{"formula": "perovskite KMgF3", "sg": "Pm-3m", "xc": "PBEsol", "volume [Å³ per atom]": 12.7, "measured": "volume 12.70 Å³/atom (diffraction)"}
{"formula": "RuNbO4", "sg": "Cmmm", "case": "+0.8% biaxial strain in the (100) plane", "xc": "MACE-MPA-0 (machine-learned potential)", "volume [Å³ per atom]": 11.8}
{"formula": "orthorhombic Ni2GaAs", "sg": "No. 31", "case": "[010] axis strained uniaxially by +2%", "xc": "PET-OMAD-S (machine-learned potential)", "volume [Å³ per atom]": 13.3}
{"formula": "tetragonal NiCoSi2", "sg": "No. 123", "xc": "TPSS", "volume [Å³ per atom]": 10.7}
{"formula": "orthorhombic Ag3Co", "sg": "No. 44", "xc": "MACE-MPA-0 (machine-learned potential)", "volume [Å³ per atom]": 16.4}
{"formula": "HfSn3S2Se6", "sg": "P3m1", "xc": "PBE+D3(BJ)", "volume [Å³ per atom]": 24.6}
{"formula": "In7GaGeSe7", "sg": "P3m1", "xc": "r2SCAN+rVV10", "volume [Å³ per atom]": 28.4}
{"formula": "orthorhombic AlBAs2", "sg": "No. 24", "case": "[001] axis strained uniaxially by -2%", "xc": "PBEsol", "volume [Å³ per atom]": 17.7}
{"formula": "NbWMo2S8", "sg": "P3m1", "xc": "PBE+D3(BJ)", "volume [Å³ per atom]": 17.6}
{"formula": "monoclinic RuCoZr2Si8", "sg": "No. 10", "case": "at p = 2.5 GPa", "xc": "WC", "volume [Å³ per atom]": 15.8}
{"formula": "CuAu-ordered Ga2PAs", "xc": "PBE", "volume [Å³ per atom]": 22.2}
{"formula": "rock-salt PbTe", "sg": "No. 225", "xc": "LAK", "volume [Å³ per atom]": 37.5, "measured": "volume 33.60 Å³/atom (diffraction)"}